ZrAu₂ [I4/mmm] by PET-OMATPES (a learned potential that was trained on r2SCAN), at its own relaxed structure and not DFT's => mean atomic volume 18.8 A^3/atom
YAu₂ [I4/mmm] by r2SCAN+rVV10 => mean atomic volume 20.5 A^3/atom
MnP-type nickel monosilicide by r2SCAN+D3 => mean atomic volume 11.7 A^3/atom; vs expt.: volume = 12.15 Å³/atom (diffraction)
cubic strontium titanate [Pm3̄m] by revPBE+D3 => mean atomic volume 12.0 A^3/atom; vs expt.: volume = 11.91 Å³/atom (diffraction)
cubic chromium nitride by BEEF-vdW => mean atomic volume 8.9 A^3/atom; vs expt.: volume = 8.92 Å³/atom (diffraction)
AlB2-type chromium diboride by PBE => mean atomic volume 7.7 A^3/atom; vs expt.: volume = 7.82 Å³/atom (diffraction)
rock-salt calcium oxide [Fm3̄m] by PBEsol, at 300 K with vibrations, on the crystal relaxed again in that => mean atomic volume 13.8 A^3/atom; vs expt.: volume = 13.95 Å³/atom (298 K, diffraction)
chalcostibite CuSbS2 [Pnma] by PBEsol => mean atomic volume 20.0 A^3/atom; vs expt.: volume = 20.70 Å³/atom (diffraction)
HgCl₂ (mercuric chloride) [Pnma] by PET-MAD (a learned potential that was trained on r2SCAN), at its own relaxed structure and not DFT's => mean atomic volume 28.7 A^3/atom; vs expt.: volume = 27.37 Å³/atom (diffraction)
LaPd₂As₂ [I4/mmm] by SCAN => mean atomic volume 19.3 A^3/atom
Ba2TiO4 [P21/c] by vdW-DF2 => mean atomic volume 19.0 A^3/atom; vs expt.: volume = 17.65 Å³/atom (diffraction)
D024 TiPd3 [P63/mmc] by PET-OMat (a learned potential that was trained on PBE), at its own relaxed structure and not DFT's => mean atomic volume 15.1 A^3/atom; vs expt.: TiPd3 (Pm-3m): volume = 13.94 Å³/atom (diffraction)
SbTeI (antimony telluroiodide) [C2/m] by SCAN => mean atomic volume 37.0 A^3/atom; vs expt.: volume = 34.63 Å³/atom (diffraction)
YNiAl [P-62m] by PBE => mean atomic volume 18.3 A^3/atom
L12 TiRh₃ by SCAN => mean atomic volume 13.8 A^3/atom; vs expt.: volume = 13.96 Å³/atom (diffraction)
cotunnite-type barium hydride by HSEsol => mean atomic volume 17.8 A^3/atom; vs expt.: volume = 18.54 Å³/atom (diffraction)
Cs₂Hg₆S₇ [P4₂nm] by r²SCAN => mean atomic volume 28.2 A^3/atom; vs expt.: volume = 27.62 Å³/atom (215 K, diffraction)
Sr₂Bi₂O₅ [Pnma] by rev-vdW-DF2 => mean atomic volume 18.9 A^3/atom
WAl₄ [Cm] by r2SCAN+rVV10 => mean atomic volume 15.8 A^3/atom
NaV₂O₄ [C2/c] by vdW-DF2 => mean atomic volume 12.4 A^3/atom; vs expt.: volume = 11.58 Å³/atom (293 K, diffraction)
Heusler Ni₂TaAl by RPBE => mean atomic volume 13.7 A^3/atom
fcc strontium by r2SCAN+D3 => mean atomic volume 56.0 A^3/atom; vs expt.: volume = 56.32 Å³/atom (diffraction)
Ag5IO6 [R-3c] by revPBE+D3 => mean atomic volume 13.7 A^3/atom; vs expt.: volume = 13.63 Å³/atom (diffraction)
L21 Ni₂HfAl by MS2 => mean atomic volume 13.6 A^3/atom
orthorhombic platinum silicide by PBE0 => mean atomic volume 14.9 A^3/atom; vs expt.: volume = 14.95 Å³/atom (diffraction)
Pb4Ga4GeS12 [P-421c] by SCAN => mean atomic volume 24.0 A^3/atom; vs expt.: volume = 23.43 Å³/atom (293 K, diffraction)
Tl2S [R3] by r²SCAN => mean atomic volume 30.6 A^3/atom; vs expt.: volume = 28.71 Å³/atom (diffraction)
YbCl₂ (ytterbium(II) chloride) [Pbca] by revTPSS => mean atomic volume 24.6 A^3/atom; vs expt.: volume = 25.61 Å³/atom (diffraction)
PtS [P42/mmc] by r²SCAN => mean atomic volume 18.7 A^3/atom; vs expt.: volume = 18.36 Å³/atom (diffraction)
anatase TiO2 [I41/amd] by BEEF-vdW => mean atomic volume 11.8 A^3/atom; vs expt.: volume = 12.01 Å³/atom (diffraction)
Ce₇Ni₃ [P6₃mc] by revPBE => mean atomic volume 24.4 A^3/atom
GdSi (gadolinium monosilicide) [Pnma] by PBEsol => mean atomic volume 21.6 A^3/atom; vs expt.: volume = 22.12 Å³/atom (diffraction)